{"formula": "Ga6PAs3Sb2", "sg": "Pmm2", "case": "Sn substituting for Ga (site 5 of 6), 8.33% Sn", "xc": "DFT-PBE", "a [angstrom]": 4.212, "b [angstrom]": 4.190, "lattice parameter c [angstrom]": 17.67, "mean distance between the dopant and its 4 nearest neighbours [angstrom]": 2.719, "relative change in volume per atom [%]": 2.999}
{"formula": "Sc4AlN5", "sg": "R-3m", "case": "Zr substituting for Sc (site 1 of 2), 25% Zr", "xc": "DFT-PBEsol", "a [angstrom]": 3.121, "lattice parameter c [angstrom]": 38.12, "mean distance between the dopant and its 6 nearest neighbours [angstrom]": 2.240, "relative change in volume per atom [%]": 1.310}
{"formula": "WHfS2Se2", "sg": "P3m1, #156", "xc": "rev-vdW-DF2", "a [angstrom]": 3.402, "lattice parameter c [angstrom]": 12.63}
{"formula": "elemental silicon", "sg": "P-1, #2", "xc": "DFT-PBEsol", "a [angstrom]": 3.843, "b [angstrom]": 6.327, "lattice parameter c [angstrom]": 7.165}
{"formula": "calcium molybdenum oxide", "sg": "I41/a, #88", "xc": "DFT (LDA)", "a [angstrom]": 5.135, "lattice parameter c [angstrom]": 11.06, "experimental value": "a = 5.23, c = 11.44 Å"}
{"formula": "Co3Al4", "sg": "Cm, #8", "xc": "DFT-PBEsol", "a [angstrom]": 8.695, "b [angstrom]": 2.700, "lattice parameter c [angstrom]": 7.562, "density ρ [g/cm³]": 5.328, "mean nearest-neighbour (NN) spacing [angstrom]": 2.382, "lattice angle β of the conventional cell [deg]": 91.51}
{"formula": "orthorhombic nickel monogermanide", "xc": "DFT-PBEsol", "a [angstrom]": 5.325, "b [angstrom]": 3.435, "lattice parameter c [angstrom]": 5.738, "density ρ [g/cm³]": 8.310, "mean nearest-neighbour (NN) spacing [angstrom]": 2.324, "min. internuclear distance [angstrom]": 2.324, "experimental value": "a = 5.4, b = 3.45, c = 5.85 Å (powder, X-ray diffraction, on the paper's own axes)"}
{"formula": "CuPt-ordered In2AsSb", "sg": "R3m", "case": "Zn substituting for In (next to 3 As and 1 Sb), 1 in 14", "xc": "DFT-PBEsol", "a [angstrom]": 4.409, "lattice parameter c [angstrom]": 21.93, "mean distance between the dopant and its 4 nearest neighbours [angstrom]": 2.546, "relative change in volume per atom [%]": -2.057}
{"formula": "barringerite (diiron phosphide)", "case": "P-site Se (Se_P) (site 2 of 2), on 1 of 9 sublattice sites", "xc": "DFT-PBE", "a [angstrom]": 5.807, "lattice parameter c [angstrom]": 3.471, "mean distance between the dopant and its 9 nearest neighbours [angstrom]": 2.375, "relative change in volume per atom [%]": 1.403}
{"formula": "BaSrZr2O6", "sg": "P4/mmm, #123", "xc": "DFT-PBE", "a [angstrom]": 4.202, "lattice parameter c [angstrom]": 8.403, "density ρ [g/cm³]": 5.635, "mean nearest-neighbour (NN) spacing [angstrom]": 2.265, "average distance between Sr and its 12 nearest neighbours [angstrom]": 2.944}
{"formula": "TiNbCo4", "sg": "F-43m, #216", "case": "Nb-site vanadium, on 1 of 4 sublattice sites", "xc": "DFT-PBE", "a [angstrom]": 6.654, "mean distance between the dopant and its 16 nearest neighbours [angstrom]": 2.763, "relative change in volume per atom [%]": -1.222}
{"formula": "Rb2MnTe2", "sg": "C2/c, #15", "xc": "DFT-PBEsol", "a [angstrom]": 10.31, "b [angstrom]": 14.56, "lattice parameter c [angstrom]": 7.006}
{"formula": "Si2GeC", "sg": "P-4m2, #115", "xc": "DFT-PBEsol", "a [angstrom]": 3.435, "lattice parameter c [angstrom]": 5.099, "density ρ [g/cm³]": 3.887, "mean nearest-neighbour (NN) spacing [angstrom]": 2.067, "average distance between Ge and its 2 nearest neighbours [angstrom]": 2.319, "average distance between Si and its 2 nearest neighbours [angstrom]": 1.983}
{"formula": "ordered Mg0.75Zn0.25S", "sg": "Pm-3m, #221", "case": "Mg-site In (In_Mg), with 8.33% indium", "xc": "DFT-PBE", "a [angstrom]": 5.226, "mean distance between the dopant and its 6 nearest neighbours [angstrom]": 2.635, "relative change in volume per atom [%]": 1.751}
{"formula": "InGaAlAs3", "sg": "P3m1, #156", "case": "As-site S (S_As) (next to 1 Ga and 3 In), on 1 of 12 sublattice sites", "xc": "DFT-PBEsol", "a [angstrom]": 4.116, "lattice parameter c [angstrom]": 10.08, "mean distance between the dopant and its 4 nearest neighbours [angstrom]": 2.571, "relative change in volume per atom [%]": 0.109}
{"formula": "Na3Ag3O2I2", "sg": "P-4m2, #115", "xc": "DFT-PBEsol", "a [angstrom]": 4.635, "lattice parameter c [angstrom]": 8.991}
{"formula": "WMoSeTe3", "sg": "P3m1, #156", "case": "Te-site As (As_Te) (site 2 of 3), on 1 of 12 sublattice sites", "xc": "rev-vdW-DF2", "a [angstrom]": 3.467, "lattice parameter c [angstrom]": 13.67, "mean distance between the dopant and its 3 nearest neighbours [angstrom]": 2.556, "relative change in volume per atom [%]": -1.510}
{"formula": "LiRuZn2", "sg": "Fm-3m, #225", "xc": "DFT-r2SCAN", "a [angstrom]": 5.953}
{"formula": "In4AlP5", "sg": "Cm", "xc": "DFT-PBEsol", "a [angstrom]": 13.58, "b [angstrom]": 4.098, "lattice parameter c [angstrom]": 10.03}
{"formula": "ZrHfCN", "sg": "R3m, #160", "case": "Zr-site W (W_Zr), with 14.3% tungsten", "xc": "DFT-PBE", "a [angstrom]": 3.252, "lattice parameter c [angstrom]": 15.98, "mean distance between the dopant and its 6 nearest neighbours [angstrom]": 2.286, "relative change in volume per atom [%]": -1.418}
{"formula": "Pb5SnS4Se2", "sg": "P1", "case": "Cu substituting for Pb (site 5 of 5), 1 in 15", "xc": "DFT-PBEsol", "a [angstrom]": 4.175, "b [angstrom]": 8.357, "lattice parameter c [angstrom]": 9.376, "mean distance between the dopant and its 6 nearest neighbours [angstrom]": 2.745, "relative change in volume per atom [%]": -1.753}
{"formula": "Nb3B2", "sg": "P4/mbm", "xc": "DFT-PBE", "a [angstrom]": 6.212, "lattice parameter c [angstrom]": 3.298, "density ρ [g/cm³]": 7.839, "mean nearest-neighbour (NN) spacing [angstrom]": 2.230, "min. internuclear distance [angstrom]": 1.852, "experimental value": "a = 6.185, c = 3.28 Å (tetragonal), density = 7.99 g/cm³ (D5a, tetragonal, calculated from lattice constants, X-ray)"}
{"formula": "Au3NbSe3S", "sg": "R3m, #160", "xc": "DFT-PBE", "a [angstrom]": 8.514, "lattice parameter c [angstrom]": 10.75}
{"formula": "TiGeSi", "sg": "F222, #22", "xc": "DFT-r2SCAN", "a [angstrom]": 4.902, "b [angstrom]": 8.434, "lattice parameter c [angstrom]": 8.641, "density ρ [g/cm³]": 5.525, "mean nearest-neighbour (NN) spacing [angstrom]": 2.578, "average distance between Ti and its 10 nearest neighbours [angstrom]": 2.727}
{"formula": "Hf3CN2", "sg": "C2/m, #12", "xc": "DFT-PBE", "a [angstrom]": 10.73, "b [angstrom]": 3.237, "lattice parameter c [angstrom]": 9.146, "density ρ [g/cm³]": 13.31, "mean nearest-neighbour (NN) spacing [angstrom]": 2.266, "lattice angle β of the conventional cell [deg]": 115.3}
{"formula": "In2GaTe3", "sg": "P-3m1, #164", "xc": "DFT-PBE", "a [angstrom]": 4.382, "lattice parameter c [angstrom]": 10.66}
{"formula": "CdHgSe2", "sg": "P-4m2", "case": "under +0.5% of biaxial strain in the (001) plane", "xc": "DFT-PBE", "a [angstrom]": 4.435, "lattice parameter c [angstrom]": 6.157}
{"formula": "Ba2LaNbO6", "sg": "C2/m, #12", "xc": "DFT-PBEsol", "a [angstrom]": 10.46, "b [angstrom]": 6.051, "lattice parameter c [angstrom]": 6.143, "density ρ [g/cm³]": 6.288, "mean nearest-neighbour (NN) spacing [angstrom]": 2.173, "lattice angle β of the conventional cell [deg]": 125.1}
{"formula": "ordered Hf0.2Ti0.8N", "sg": "I4/m, #87", "xc": "DFT-PBE", "a [angstrom]": 6.825, "lattice parameter c [angstrom]": 4.329, "density ρ [g/cm³]": 7.246, "mean nearest-neighbour (NN) spacing [angstrom]": 2.111, "min. internuclear distance [angstrom]": 2.098}
{"formula": "L21 Co2FeAl", "xc": "DFT-PBEsol", "a [angstrom]": 5.625, "experimental value": "a = 5.73 Å (298 K)"}
{"formula": "MnNi3Al4", "sg": "P4/mmm, #123", "case": "Al-site Ge (Ge_Al) (8-fold site), with 25% germanium", "xc": "DFT-PBEsol", "a [angstrom]": 2.853, "lattice parameter c [angstrom]": 11.88, "mean distance between the dopant and its 8 nearest neighbours [angstrom]": 2.486, "relative change in volume per atom [%]": 1.241}
{"formula": "copper indium ditelluride", "sg": "I-42d, #122", "xc": "DFT-PBE", "a [angstrom]": 6.302, "lattice parameter c [angstrom]": 12.62, "experimental value": "a = 6.193, c = 12.423 Å (polycrystal, powder XRD)"}